DFT results

Compound, Space group, System, Method, Result, lab value
xenon, Im-3m, -, HSE06+D3, density 2.994 g/cm^3; average distance from each atom to its closest neighbor 4.556 Å; unit-cell edge length a 5.261 Å; shortest Xe–X distance (X any atom) 4.556 Å, "Xe (fcc, Fm-3m): density 3.78 g/cm³ (4 K)"
Ag2GeHgO4, Aem2, -, r2SCAN meta-GGA, density 7.534 g/cm^3; average distance from each atom to its closest neighbor 1.955 Å; unit-cell edge length a 7.313 Å; lattice parameter b 7.057 Å; c lattice constant 9.446 Å, -
GaGeV, P3_112, -, GGA-PBEsol, density 7.469 g/cm^3; average distance from each atom to its closest neighbor 2.574 Å; unit-cell edge length a 4.767 Å; c lattice constant 6.551 Å; average of the 10 shortest interatomic distances from the Ga site 2.689 Å, -
Cu3PTe4, P-43m, -, r2SCAN meta-GGA, density 5.912 g/cm^3; average distance from each atom to its closest neighbor 2.547 Å; unit-cell edge length a 5.902 Å; average of the 4 shortest interatomic distances from the P site 2.612 Å, -
rock-salt CsCl, Fm-3m, -, GGA-PBEsol, density 3.405 g/cm^3; average distance from each atom to its closest neighbor 3.450 Å; unit-cell edge length a 6.899 Å; average of the 6 shortest interatomic distances from the Cs site 3.450 Å, "density 3.23 g/cm³ (halite type, high-temperature phase), a = 7.11 Å (β (B1, rock-salt), high-temperature phase, above 730 K)"
Al7In2, P-31m, -, r2SCAN meta-GGA, density 4.245 g/cm^3; average distance from each atom to its closest neighbor 2.843 Å; unit-cell edge length a 5.107 Å; c lattice constant 7.247 Å; average of the 12 shortest interatomic distances from the Al site 2.941 Å, -
1T-hafnium disulphide, P-3m1, -, HSE06+D3, density 5.908 g/cm^3; average distance from each atom to its closest neighbor 2.532 Å; unit-cell edge length a 3.616 Å; c lattice constant 6.022 Å; shortest Hf–X distance (X any atom) 2.532 Å, "density 6.03 g/cm³ (hexagonal, theoretical density), a = 3.63, c = 5.86 Å (1T layered)"
CoTa7, Pm-3, (001)-plane biaxial strain: -0.75%, r2SCAN meta-GGA, density 16.02 g/cm^3; average distance from each atom to its closest neighbor 2.626 Å; smallest first-neighbour distance of cobalt 2.865 Å; longest center-to-vertex distance in the Co coordination polyhedron 2.896 Å; (001) out-of-plane strain 0.639 %, -